Simulation summary

Calculations on SnO (space group Pmn21, no. 31) with PBE+D3(BJ) yield a cell volume per atom of 18.5 Å^3/atom. Experimentally, SnO (P4/nmm) has a volume of 18.13 Å³/atom (296 K, diffraction). Calculations on Ga4P3N (space group P-43m, no. 215) with CHGNet 0.3.0 (machine-learned potential) yield a cell volume per atom of 18.3 Å^3/atom.